compound  symmetry  system  functional  remark  result  measured
MgCeRu2O6  R32  at 2 GPa  GGA-PBEsol  -  D(E) averaged from about 0.2 eV below to about 0.2 eV above EF 0.587 states/eV per atom; spin polarisation near the Fermi level -39.83 %; largest local magnetic moment (spin contribution) 0.699 μB  -
rock salt LaAs  -  (001) in-plane biaxial strain of -3.6%  DFT-LDA  doubtful  D(E) averaged from about 0.2 eV below to about 0.2 eV above EF 0.139 states/eV per atom  -
Ta5VC4  P-3m1, No. 164  -  GGA-PBE  -  D(E) averaged from about 0.2 eV below to about 0.2 eV above EF 0.640 states/eV per atom  -
HfOs  Pm-3m, No. 221  (111) in-plane biaxial strain of +1%  r²SCAN  -  D(E) averaged from about 0.2 eV below to about 0.2 eV above EF 0.128 states/eV per atom  -
Ta2ZrC3  P-3m1, No. 164  -  GGA-PBE  -  D(E) averaged from about 0.2 eV below to about 0.2 eV above EF 0.299 states/eV per atom  -
Pt2PdNiSi4  Pm, No. 6  at a pressure of 4 GPa  DFT-LDA  -  D(E) averaged from about 0.2 eV below to about 0.2 eV above EF 0.271 states/eV per atom  -
CoFe  R-3m, No. 166  -  GGA-PBEsol  -  D(E) averaged from about 0.2 eV below to about 0.2 eV above EF 1.300 states/eV per atom; average Fermi velocity 2.702 10⁵ m/s; spin polarisation near the Fermi level -27.88 %; largest local magnetic moment (spin contribution) 2.312 μB; unscreened plasma energy averaged over polarisation directions 5.914 eV; ab-plane unscreened plasma frequency 6.057 eV  CoFe (CuZn type, Pm-3m): ordered moment = 3 μB (for Fe, ordered state)
Ag2Cu2SeTe  P4mm, No. 99  -  r2SCAN+rVV10  -  D(E) averaged from about 0.2 eV below to about 0.2 eV above EF 0.070 states/eV per atom  -
Ti4InAlC2  P-6m2, No. 187  +3% biaxial strain in (0001), no Poisson relaxation  GGA-PBE  -  D(E) averaged from about 0.2 eV below to about 0.2 eV above EF 0.336 states/eV per atom; strain-induced change in total energy 27.32 meV atom⁻¹; average of the two in-plane principal stresses (tension taken as positive) 9.385 GPa  -
ZnGePAs  R3m, No. 160  -  GGA-PBEsol  -  D(E) averaged from about 0.2 eV below to about 0.2 eV above EF 0.229 states/eV per atom; average Fermi velocity 4.426 10⁵ m/s  -
SiGe  P63/mmc  -  GFN1-xTB (tight binding)  -  D(E) averaged from about 0.2 eV below to about 0.2 eV above EF 0.487 states/eV per atom; average Fermi velocity 6.343 10⁵ m/s; ΔE relative to P3m1 362.8 meV atom⁻¹  -
NiPd3  Pm-3m, No. 221  -  GGA-PBE  -  D(E) averaged from about 0.2 eV below to about 0.2 eV above EF 1.811 states/eV per atom; average Fermi velocity 2.525 10⁵ m/s; spin polarisation near the Fermi level -55.34 %; Voigt–Reuss–Hill shear modulus 56.52 GPa; aggregate Young's modulus Y (VRH) 152.6 GPa; single-crystal elastic constant C11 214.8 GPa  -
Pb2FeTaO6  P4/mmm, No. 123  (100) in-plane biaxial strain of -2%  GGA-PBE  -  D(E) averaged from about 0.2 eV below to about 0.2 eV above EF 0.295 states/eV per atom; spin polarisation near the Fermi level -47.59 %; largest local magnetic moment (spin contribution) 3.385 μB; strain-induced change in total energy 9.888 meV atom⁻¹; average of the two in-plane principal stresses (tension taken as positive) -5.854 GPa  unstrained Pb2FeTaO6 (alloy, R3m): ordered moment = 3.08 μB (for Fe, 10 K, neutron powder diffraction)
Sb2TeSe  R-3m  -  GGA-PBE  -  D(E) averaged from about 0.2 eV below to about 0.2 eV above EF 0.538 states/eV per atom  -
cubic Laves phase ZrV2  -  (001) in-plane biaxial strain of -2.4%  r²SCAN  -  D(E) averaged from about 0.2 eV below to about 0.2 eV above EF 1.935 states/eV per atom; strain-induced change in total energy 0.513 meV atom⁻¹; average of the two in-plane principal stresses (tension taken as positive) -1.071 GPa  -
VTaC2  P4/mmm, No. 123  -  optB88-vdW  -  D(E) averaged from about 0.2 eV below to about 0.2 eV above EF 0.516 states/eV per atom; average Fermi velocity 5.080 10⁵ m/s; Voigt–Reuss–Hill shear modulus 216.1 GPa; aggregate Young's modulus Y (VRH) 525.4 GPa; single-crystal elastic constant C11 596.5 GPa; single-crystal elastic constant C12 209.8 GPa  -
Pt4VSi3  Pm, No. 6  -  GGA-PBEsol  -  D(E) averaged from about 0.2 eV below to about 0.2 eV above EF 0.595 states/eV per atom; spin polarisation near the Fermi level 25.51 %; largest local magnetic moment (spin contribution) 1.499 μB  -
MgAl2  Cmcm, No. 63  -  WC  -  D(E) averaged from about 0.2 eV below to about 0.2 eV above EF 0.407 states/eV per atom  -
AuAgCd2Pb2  F222, No. 22  -  GGA-PBE  doubtful  D(E) averaged from about 0.2 eV below to about 0.2 eV above EF 0.371 states/eV per atom  -
Hf2CSn MAX phase  P63/mmc  -  r²SCAN  -  D(E) averaged from about 0.2 eV below to about 0.2 eV above EF 0.341 states/eV per atom  -
SnGe6C  P3m1, No. 156  -  DFT-LDA  -  D(E) averaged from about 0.2 eV below to about 0.2 eV above EF 0.046 states/eV per atom  -
PdNiGeSi  Pmc21  +2% biaxial strain in the (001) plane, other dimensions held  GGA-PBE  -  D(E) averaged from about 0.2 eV below to about 0.2 eV above EF 0.311 states/eV per atom; strain-induced change in total energy 9.787 meV atom⁻¹; average of the two in-plane principal stresses (tension taken as positive) 5.153 GPa  -
HfFeH2  Cmmm, No. 65  -  DFT-LDA  doubtful  D(E) averaged from about 0.2 eV below to about 0.2 eV above EF 0.562 states/eV per atom  -
CuSnO2  P4mm, No. 99  (001) in-plane biaxial strain of +1%  rev-vdW-DF2  -  D(E) averaged from about 0.2 eV below to about 0.2 eV above EF 0.432 states/eV per atom; average Fermi velocity 3.199 10⁵ m/s; strain-induced change in total energy 2.383 meV atom⁻¹; average of the two in-plane principal stresses (tension taken as positive) 1.745 GPa  -
SiC  Pm, No. 6  -  GGA-PBE  -  D(E) averaged from about 0.2 eV below to about 0.2 eV above EF 0.201 states/eV per atom  -
Na3Sb  Pmm2, No. 25  fixed Ag3Sb cell  AM05  -  D(E) averaged from about 0.2 eV below to about 0.2 eV above EF 0.273 states/eV per atom; average Fermi velocity 7.467 10⁵ m/s  -
ZrPtCo2Si4  Pm, No. 6  at a pressure of 8 GPa  r²SCAN  -  D(E) averaged from about 0.2 eV below to about 0.2 eV above EF 0.387 states/eV per atom  -
PdNiTe4  P2/m  +1.5% shear strain between [010] and [100]  GGA-PBE  -  D(E) averaged from about 0.2 eV below to about 0.2 eV above EF 0.486 states/eV per atom  -
TiAl  P-6m2  +0.8% biaxial strain in the (11-20) plane  GGA-PBE  -  D(E) averaged from about 0.2 eV below to about 0.2 eV above EF 1.254 states/eV per atom; average Fermi velocity 2.922 10⁵ m/s; strain-induced change in total energy 0.647 meV atom⁻¹; average of the two in-plane principal stresses (tension taken as positive) 1.037 GPa  -
RhCuAl2  P2/m  on the lattice of NiCuAl2  revPBE  -  D(E) averaged from about 0.2 eV below to about 0.2 eV above EF 0.327 states/eV per atom; average Fermi velocity 7.145 10⁵ m/s  -
TaNb3As2P2  Pmm2, No. 25  (001) in-plane biaxial strain of -2.4%  GGA-PBEsol  doubtful  D(E) averaged from about 0.2 eV below to about 0.2 eV above EF 0.139 states/eV per atom  -
TaReS2Se2  P3m1  -  rev-vdW-DF2  -  D(E) averaged from about 0.2 eV below to about 0.2 eV above EF 0.761 states/eV per atom  -